Compound & Space group & Case & Functional & Remark & Result & lab value \\
\hline
aktashite (Cu6Hg3As4S12) & - & - & r²SCAN & - & theoretical widest gap near the Fermi level 0.664 eV; theoretical gap between filled and empty levels 0.664 eV & - \\
CsKPdBr4 & Pmmm & neutral K vacancy, 28-atom cell, from the pure elements & PET-OMat-S+D3(BJ) (machine-learned potential) & - & defect formation energy 4.13 eV & - \\
zinc-blende CuCl & - & (110)-oriented surface, film 9.4 angstroms in thickness & GGA-PBE & - & electron affinity 3.57 eV & - \\
GaAlSb2 & R3m & (11-20) surface, 6.6 Å film & PBE+D3(BJ) & - & ionization energy 4.74 eV & - \\
K2PdAs2 & Cmcm & (100)-oriented surface, film 13.2 angstroms in thickness & r²SCAN & doubtful: it includes the strain energy of another functional's geometry & surface energy 0.35 J/m2 & - \\
KLiAu2S2 & Amm2 & (010)-oriented surface, film 11.7 angstroms in thickness & GGA-PBEsol & doubtful: the cells may differ in a second way, such as a distortion that only some of them made, so their differences needn't come from the stated change & electron affinity 2.77 eV & - \\
zinc-blende GaAs & F-43m & Ge substituting for Ga, 12.5% Ge & r²SCAN & - & lattice constant a 5.704 Å; mean distance from the doped site to its 4 nearest neighbours 2.511 Å; change in volume per atom 1.835 % & - \\
TaC & F-43m & neutral F interstitial, 32-atom cell & GGA-PBE & - & density of states within about 0.4 eV of the Fermi level 0.368 states/eV per atom & - \\
VWSi4 & C2/m & - & r²SCAN & - & volume 13.0 Å³/atom & - \\
CdI2-type MgCl2 & - & - & SevenNet-l3i5+D3(BJ) (machine-learned potential) & - & volume 21.6 Å³/atom & volume = 22.68 Å³/atom (diffraction) \\
Li2PtGa & F-43m & (110)-oriented surface, film 8.5 angstroms in thickness & GGA-PBE & doubtful: it includes the strain energy of another functional's geometry & surface energy 0.92 J/m2 & - \\
LaZn3PbSi & P63/mmc & - & PET-OMat-S (machine-learned potential) & - & energy of formation -0.02 eV/atom & - \\
Ge4SSeTe2 & Pm & two-dimensional structure, 1 monolayer & HSE06@PBE & doubtful & ionization energy 4.73 eV & - \\
K3P & P63/mmc & (0001) surface, 10.1 Å film & HSE06@PBE & - & theoretical smallest direct gap 0.888 eV & - \\
In6PAs5 & P2 & Te substituting for As (site 3 of 3), 1 in 10 & DFT-LDA & - & lattice constant a 6.078 Å; lattice constant b 6.082 Å; lattice constant c 9.516 Å; mean distance from the doped site to its 4 nearest neighbours 2.853 Å; change in volume per atom 3.065 % & - \\
C15 TaV2 & - & - & LAK & - & density of states within about 0.4 eV of the Fermi level 1.014 states/eV per atom & - \\